| crystal | symmetry | system | experimental value | functional | result |
|---|---|---|---|---|---|
| rutile iridium oxide | - | +1% [110] uniaxial strain | unstrained IrO2 (P42/mnm): volume = 10.68 Å³/atom (diffraction) | r²SCAN | volume per atom 11 Å^3/atom |
| FeIr₂Al₃ | P4/mmm, tetragonal | - | - | r²SCAN | frequency of the lowest Γ-point optical mode (negative values denote imaginary frequencies) 101.0 cm-1 |
| SrMg₂Rh | R3m, rhombohedral | - | - | PBEsol | volume per atom 25 Å^3/atom |
| Ti2Se | P4/nmm | on the lattice of Zr2Se | - | r²SCAN | mean NN distance 2.639 angstrom; mean distance between the titanium site and the 10 closest atoms 3.000 angstrom |
| La₃N₂ | R3̄m, rhombohedral | with the lattice vectors of Y₃N₂ | - | LAK | electronic density of states near the Fermi level (within about 0.2 eV) 0.356 states/eV per atom |
| NiRhAl₂ | R3m, rhombohedral | - | - | PBEsol | θ_D^el 461.9 K |
| TaIr | P4/mmm | +0.5% uniaxial strain along [100] | - | PBEsol | electronic density of states near the Fermi level (within about 0.2 eV) 0.725 states/eV per atom; Fermi-surface average of v_F 6.445 10⁵ m/s; E_strain 0.482 meV atom⁻¹; uniaxial normal stress (compression negative) 1.896 GPa |
| Sr4ZrPb3O12 | P-1 | +1.6% biaxial strain in the (010) plane | - | HSE06 | calculated electronic band gap 2.1 eV |